Calculated properties

TlMgF₃ (thallium magnesium fluoride) in P6₃/mmc / r2SCAN / formation energy -3.07 eV atom⁻¹
Sb(BF₄)F₄ in P2₁/c / r2SCAN / G 5 GPa / tensile modulus 12 GPa
AlTi3N2 in P63/mmc, (0001) surface / r2SCAN / specific surface energy 2.44 J m⁻²
LiPbI₃ (lithium lead iodide) in R3̄, (0001) surface / r2SCAN / ionization potential (IP) 6.69 eV
SrNiZn in Pnma / r2SCAN / V/N 20.5 Å³/atom
Th5GeSb4 in I4/m / r²SCAN+rVV10 / elongation of the equilibrium crystal shape 1 / Wulff shape flatness 1.025 / relative area of the most exposed facet family in the Wulff construction 60 % / weighted surface energy of the Wulff shape 0.91 J m⁻² / formation energy of a 5 nm nanoparticle -0.804 eV atom⁻¹ / sphericity of the equilibrium crystal shape 0.82
BaDy2Te4 in Pnma / the study of doping limits (r²SCAN, against HSE06's band edges) / upper limit of the Fermi level under n-type doping, measured down from the CBM -0.755 eV / E_F − E_V at the p-type doping limit -0.55 eV
Er₂Co₃Si₅ in C2/c / r2SCAN / elongation of the equilibrium crystal shape 1.15 / Wulff shape flatness 1.05 / relative area of the most exposed facet family in the Wulff construction 20 % / weighted surface energy of the Wulff shape 1.75 J m⁻² / formation energy of a 5 nm nanoparticle -0.528 eV atom⁻¹ / sphericity of the equilibrium crystal shape 0.94
YPd₂Ge (101) surface in Pnma / r2SCAN / specific surface energy 1.32 J m⁻²
Be₂Sn₂AsP₃ in C2 / G0W0@r²SCAN (with r²SCAN's spin-orbit coupling added) / theoretical E_g^dir (G0W0+SOC) 1.73 eV / smallest vertical gap minus band gap by single-shot GW including spin-orbit effects 0.10 eV
Pt2Ga in Pmma / r2SCAN / V/N 14.9 Å³/atom [lab value: volume = 14.74 Å³/atom (diffraction)]
HfZr₂O (103) surface in Pnna / r²SCAN+rVV10 / E_vac − E_F 3.70 eV